Benchmark for kagome FeGe

Mean speed of sound: calculated: DFT-r2SCAN 3.33 km/s | lab: 3.06 km/s (powder, 298 K, 57Fe nuclear inelastic scattering)
Lattice constant a: calculated: revTPSS 4.884 Å; vdW-DF2 5.097 Å; LAK 5.089 Å; DFT-r2SCAN 4.986 Å; DFT (LDA) 4.864 Å; vdW-DF3-opt2 4.932 Å; r2SCAN+D3 4.956 Å; PBE0 5.066 Å; AM05 4.893 Å; DFT-PBE 4.961 Å; optB86b-vdW 4.929 Å; DFT-HSE06 5.082 Å; r2SCAN0 5.082 Å; DFT-PBEsol 4.9 Å | lab: 5.002 Å; 4.993 Å (B35 (CoSn-type) kagome, single crystal, 270 K, synchrotron single-crystal XRD)
Lattice constant c: calculated: DFT-PBE 4.057 Å; RPBE 4.111 Å; r2SCANh 4.18 Å; PBE0 4.213 Å; HSEsol 4.153 Å; DFT-r2SCAN 4.11 Å; rVV10 4.095 Å; DFT (LDA) 3.914 Å; LAK 4.258 Å; r2SCAN0 4.208 Å; DFT-PBEsol 3.979 Å; DFT-HSE06 4.221 Å; vdW-DF-cx 3.996 Å; BLYP 4.145 Å | lab: 4.049 Å (B35 (CoSn-type) kagome, above CDW transition, single crystal, 150 K, synchrotron single-crystal XRD); 4.051 Å (single crystal, 293 K, single-crystal X-ray diffraction)
Bulk modulus: calculated: DFT-PBEsol 169.6 GPa; PET-OMat-S (machine-learned potential) 136.7 GPa; DFT-r2SCAN 116 GPa; DFT-HSE06 88.86 GPa | lab: 135 GPa (hexagonal kagome parent cell, single crystal, high-pressure single-crystal XRD)
Band gap: calculated: HISS 0.00 eV; LAK 0.00 eV; AM05 0.00 eV; DFT-PBEsol 0.00 eV; vdW-DF-cx 0.00 eV; v2-sregTM 0.00 eV; optB86b-vdW 0.00 eV; DFT-HSE06 0.00 eV; DFT-r2SCAN 0.00 eV; AM05+SOC 0.00 eV; DFT-PBE 0.00 eV; DFT (LDA) 0.00 eV; RPBE 0.00 eV; BEEF-vdW 0.00 eV | lab: 0 eV (hexagonal kagome (CoSn type), metallic, no gap)